Crystal, Symmetry, Case, Method, Remark, Result, experimental value
pyrochlore yttrium zirconate, -, +2.4% uniaxial strain along [001], HSE, -, average volume per atom 13.2 A^3/atom, -
CuHg₂GaS₄, I4̄2m, -, N12-SX, -, "calculated direct gap Eg,dir 1.068 eV", -
GaB₅P₆, P3m1, -, GGA-PBEsol, -, N(E) within ~0.4 eV of EF 0.108 states/eV per atom, -
AgGaSeSO₈, C2/m, C2/m order with 100% unlike pairs, SCAN+rVV10, -, total-energy difference E − E(ordered Cm) -1.658 meV atom⁻¹, -
Ga₇AlSe₅S₃, P3m1, +2.25% shear strain between [1-100] and [11-20], r2SCAN+D3(BJ), -, effective mass of electrons 0.51 m0, -
Mn₂FeNi₃, P4/mmm, -, PBEsol+SOC, -, net spin moment 1.08 μB/atom, -
La₂YMn₄Sn₄, Immm, -, HISS, not the ground state, net spin moment 1.61 μB/atom, -
PdSnSe4, C2/m, started as C2/m, rev-vdW-DF2, -, E_f -0.29 eV per atom, -
AlGaN₂, P3m1, -1.2% uniaxial strain along [0001], GGA-PBEsol, -, frequency of the lowest Γ-point optical mode (negative values denote imaginary frequencies) 182.6 cm⁻¹; ⟨ε∞⟩ 5.100; orientationally averaged refractive index in the long-wavelength limit 2.258; linear birefringence (e-ray index minus o-ray index) 0.029, "Al0.5Ga0.5N (alloy, P63mc): electronic permittivity 4.4 (film, in the basal plane, infrared ellipsometry)"
ScNbF8, Amm2, -, TASK, -, threshold energy for strong absorption (10 per micrometer) 6.425 eV; reflectance R at λ = 589 nm 5.216 %; refractive index at a wavelength of 589 nm 1.592; extinction coefficient at 589 nm 0.000; refractive index at a wavelength of 193 nm 2.006; extinction coefficient at 193 nm 0.146, -
TiSi2, Cmmm, -, SevenNet-0 (machine-learned potential), -, average volume per atom 14.4 A^3/atom, TiSi2 (Fddd): volume 14.14 Å³/atom (diffraction)
Ga₇PAs₄Sb₂, R3m, on the lattice of In7PAs4Sb2, GGA-PBEsol, -, C44 25.32 GPa; ν_VRH 0.031; polycrystalline longitudinal elastic wave velocity vl 3.536 km/s; shear sound speed (polycrystalline) 2.460 km/s; Debye temperature ΘD from the average sound velocity 257.5 K, -
SrCa3Ir2Ag2N2, Pmma, -, PET-MAD-S 1.6 (machine-learned potential), -, shear sound speed (polycrystalline) 2.321 km/s; Debye temperature ΘD from the average sound velocity 281.7 K, -
HfW₄Si₃C₈, P3m1, -, SCAN, doubtful: it includes the strain energy of another functional's geometry, E_f 0.31 eV per atom, -
C22H18O2, P-1, at 1 GPa, HSE06+D3(BJ), doubtful: the cell isn't fully relaxed, average volume per atom 8.5 A^3/atom, "C22H18O2 (P-1) at ambient pressure: volume 9.35 Å³/atom (100 K, diffraction)"
Y₂ZrIr₃, P4/mmm, -, PET-MAD-S 1.6 (machine-learned potential), -, average volume per atom 19.4 A^3/atom, -
NaAgSe, Cmme, -, MACE-MPA-0 (machine-learned potential), doubtful: it relaxed to a cell whose proportions differ from the given one's by over 8%, E_f -0.61 eV per atom, -
In₅Sn₃, P4/mmm, -, GGA-PBEsol, -, average volume per atom 25.9 A^3/atom, -
ZrMn2Cu3, P4/mmm, -, GGA-PBEsol, -, E_f 0.14 eV per atom, -
Ti₂Ni₄ZnAl, P3̄m1, -3.6% uniaxial strain along [1-100], HSE, -, N(E) within ~0.2 eV of EF 0.575 states/eV per atom; total energy per atom referenced to zero strain 7.922 meV atom⁻¹; uniaxial stress (tension positive) -6.025 GPa, -
Cd₂GaBiO₆, R3, -, GGA-PBEsol, -, "volumetric mass density 8.091 g/cc; mean nearest-neighbour distance 2.057 Å; lattice parameter along the a axis 5.524 Å; c-axis lattice parameter 13.96 Å; ⟨dNN⟩ (Cd site, 6-fold coordination) 2.343 Å", -
CdAu4As2, R-3m, -, GGA-PBEsol, -, E_f 0.13 eV per atom, -
In4GaAlN6, P3, -, GFN1-xTB (tight binding), -, average volume per atom 15.6 A^3/atom, -
potassium hexafluoroantimonate (KSbF₆), R3̄, -, HISS, without LO-TO splitting, top zone-centre optical mode 671 cm⁻¹, -